monoclinic Mo2Si10W3 (C2/m, No. 12), uniaxial [001] strain of +1%, laterally clamped; vdW-DF-C09; density of states N(E) averaged over approximately EF ± 0.4 eV 0.121 states/eV per atom
tetragonal ErIn3Mn (P4/mmm, No. 123); PBE; unit-cell parameter a 6.937 angstrom; c-axis length 7.012 angstrom
face-centered cubic Ac; PBEsol (remark: doubtful); average Fermi velocity 4.036 10⁵ m/s
tetragonal CaMnZn (P4/nmm, No. 129); PBEsol; total magnetic moment per atom 0.99 μB per atom
As2Se3, sheet, uniaxial strain of -1.6% parallel to the shortest primitive vector; PBEsol (remark: without LO-TO splitting); maximum zone-center phonon frequency (no LO-TO splitting) 289 cm^-1
trigonal MoS2Se2W (P3m1, No. 156); PBE+D3(BJ); unit-cell parameter a 3.213 angstrom; c-axis length 24.85 angstrom; theoretical density 7.503 g/cc; average nearest-neighbor distance 2.458 angstrom
monoclinic Cu4O2SSe (P2, No. 3); PBEsol; unit-cell parameter a 4.461 angstrom; unit cell dimension b 4.450 angstrom; c-axis length 5.710 angstrom; theoretical density 5.821 g/cc; average nearest-neighbor distance 2.038 angstrom; β (conventional cell) 91.36 °
orthorhombic Cl3CsCu2 (Cmcm, No. 63); PBEsol; computed energy gap 1.94 eV; vs experiment: Cl3CsCu2 (Cmcm): optical gap 4.33 eV (film, 90 K, optical absorption)
tetragonal GeHfO4 (I4_1/a, No. 88), [100]–[001] shear strain: +6.75%; r2SCAN (remark: doubtful); CBM effective mass 0.77 m0
cubic CaKNbO6W (F-43m, No. 216), P = 5 GPa; PBEsol; density of states N(E) averaged over approximately EF ± 0.2 eV 0.227 states/eV per atom
Pb2ZrTiO6 (Pmm2), -1% biaxial strain in the (001) plane; SCAN; atomic volume 13.7 A^3/atom
CuY3S3TeSe (P-6), on the lattice of NaY3S3TeSe; PBEsol; computed energy gap 1.24 eV
Hf2S6Zr, sheet; PBEsol; IP 6.31 eV
bcc W, -1.5% (110) biaxial strain; SevenNet-l3i5 (machine-learned potential); energy difference ΔE with respect to the unstrained lattice 9.233 meV/atom; direction-averaged in-plane stress σip (positive for tension) -6.217 GPa
1T-HfSe2 (P-3m1, No. 164), -1.6% (0001) biaxial strain; PBE+D3(BJ); energy difference ΔE with respect to the unstrained lattice 5.832 meV/atom; direction-averaged in-plane stress σip (positive for tension) -2.428 GPa
tetragonal CaO6SrTiZr (I-4, No. 82); PBE; unit-cell parameter a 5.609 angstrom; c-axis length 8.120 angstrom; theoretical density 4.716 g/cc; average nearest-neighbor distance 2.100 angstrom